We ran r2SCAN+rVV10 with independent particles and HSE06's gap on Cs2ScInBr6 (space group Fm-3m) and found that its ε_∞ (IPA) is 3.74, its V_d is 12.6, its difference in optical absorption threshold between polarizations is 0.00 eV, its photovoltaic efficiency limit for an absorber thickness of 500 nm is 2.5 % and its linear absorption coefficient at a wavelength of 589 nm is 0.00 per μm.

When Rb3OBr (space group Pm-3m) is calculated with r2SCAN+rVV10 with independent particles and r2SCAN+rVV10's gap, the ε_∞ (IPA) is 3.03 and the difference in optical absorption threshold between polarizations is 0.00 eV.

When Cs3Au3Sb2 (space group R-3m) is calculated with r2SCAN+rVV10 with independent particles and r2SCAN+rVV10's gap, the ε_∞ (IPA) is 8.57 and the difference in optical absorption threshold between polarizations is 0.01 eV.

In experiments on MoTe2 (P63/mmc), the electronic permittivity is 8.4 (2H, along c, 77 K, derived from reflectance at 1.6 um, liquid-nitrogen temperature), the size of the birefringence is 1.54 (roughly, negative, for light of 1,550 nm, by spectroscopic ellipsometry, on exfoliated multilayer flakes) and the refractive index is 4.84 (2H, at 1550 nm, in the basal plane, spectroscopic ellipsometry). We ran an independent-particle absorption spectrum (r2SCAN+D4, shifted to HSE06's gap) on 2H-molybdenum ditelluride and found that its ε_∞ (IPA) is 14.84, its IPA birefringence Δn(0) in the static limit is 0.811, its n(0) (IPA) is 3.85 and its theoretical blueshift of the optical absorption onset from the electronic band gap is 0.18 eV.